Simulation summary

compound, space group, case, functional, remark, highest-frequency Γ mode without LO–TO splitting [cm^-1], experiment
monoclinic YSc3In2N6, "P2/m, #10", -, DFT (r2SCAN), without LO-TO splitting, 628, -
monoclinic AgSb3S6, "C2/m, #12", -, HISS, without LO-TO splitting, 358, -
orthorhombic Ti3GaC, "Cmcm, #63", -, MACE-MPA-0 (machine-learned potential), without LO-TO splitting, 481, -
monoclinic Zn3Al, "C2/m, #12", -2% biaxial strain parallel to (010), hybrid DFT (HSE06), without LO-TO splitting, 294, -
Mg2BeSe3, Cc, on the lattice of Mg2BeS3, DFT (r2SCAN), without LO-TO splitting, 580, -
orthorhombic Rb2PdF3I, "Amm2, #38", -, PET-MAD-S 1.6+D3(BJ) (machine-learned potential), without LO-TO splitting, 490, -
tetragonal GaAl2BN4, "I-4, #82", -, SOGGA, without LO-TO splitting, 792, -
YAgSSe, Cmm2, -, DFT (r2SCAN), without LO-TO splitting, 296, -
tetragonal FeAs2, "I4/mcm, #140", -, hybrid DFT (HSE06), without LO-TO splitting, 266, -
rhombohedral VCo3Si4, "R3, #146", -, GFN1-xTB (tight binding), without LO-TO splitting, 433, -
cubic Mo2RuCu, "Fm-3m, #225", -, DFT (PBEsol), without LO-TO splitting, 185, -
orthorhombic HfSn2GeO8, "Cmm2, #35", -, SevenNet-l3i5 (machine-learned potential), without LO-TO splitting, 753, -
α-Si3N4, -, +3% biaxial strain parallel to (11-20), DFT (r2SCAN), without LO-TO splitting, 999, "unstrained Si3N4 (P31c): highest zone-centre phonon 1034 cm⁻¹ (powder, Raman spectroscopy at room temperature)"
MgSiO3, R3c, at 3 GPa, DFT (PBEsol), without LO-TO splitting, 848, "MgSiO3 (R-3) at ambient pressure: highest zone-centre phonon 802 cm⁻¹ (powder, 293 K, Raman spectroscopy)"
t-HfO2, -, [001]–[110] shear strain: +5.4%, DFT (r2SCAN), without LO-TO splitting, 679, "unstrained HfO2 (monoclinic, P21/c): highest zone-centre phonon 774 cm⁻¹ (highest Raman-active mode, Raman spectroscopy)"
V4MoAl, P4/mmm, -, DFT (PBEsol), without LO-TO splitting, 349, -
tetragonal BaMg2Cu2, "I4/mmm, #139", [001] axis strained uniaxially by -1.5%, hybrid DFT (HSE06), without LO-TO splitting, 218, -
CaMg2Ag2, I4/mmm, +2% biaxial strain in the (100) plane, PET-OMat-S (machine-learned potential), without LO-TO splitting, 268, -
W2Ru3Cu3, Amm2, -, DFT (PBEsol), without LO-TO splitting, 272, -
trigonal CsRb2ScP2O8, "P-3m1, #164", -, DFT (PBEsol), without LO-TO splitting, 1113, -
tetragonal LiBiTi2O6, "P4mm, #99", -, DFT (r2SCAN), without LO-TO splitting, 808, -
tetragonal AgCu7, "P4/mmm, #123", -, GFN1-xTB (tight binding), without LO-TO splitting, 155, -
hexagonal BaAu, "P63/mmc, #194", -, PET-OMAD-S (machine-learned potential), without LO-TO splitting, 148, -
trigonal Mn6N, "P-31m, #162", -0.8% biaxial strain parallel to (0001), DFT (PBEsol), without LO-TO splitting, 693, -
Ti6IrBi, Pm-3, +1.5% biaxial strain in the (001) plane, PET-OMat-S (machine-learned potential), without LO-TO splitting, 313, -
trigonal In5AlAs3P3, "P3m1, #156", -, DFT (r2SCAN), without LO-TO splitting, 382, -
trigonal TaNb5S6, "P-31m, #162", -, hybrid DFT (HSE06), without LO-TO splitting, 395, -
tetragonal CaNiSn2Ge, "I4mm, #107", -, DFT (PBEsol), without LO-TO splitting, 277, -
Mg2YSi2, P4/mmm, -0.8% biaxial strain in the (001) plane, hybrid DFT (HSE06), without LO-TO splitting, 488, -
orthorhombic HfWSi, "Ima2, #46", -, DFT (PBEsol), without LO-TO splitting, 423, -
tetragonal ZrW2Si2, "P4/mbm, #127", -, DFT (PBEsol), without LO-TO splitting, 426, -
rhombohedral In4AlPAs4, "R3m, #160", [11-20] axis strained uniaxially by -2%, hybrid DFT (HSE06), without LO-TO splitting, 367, -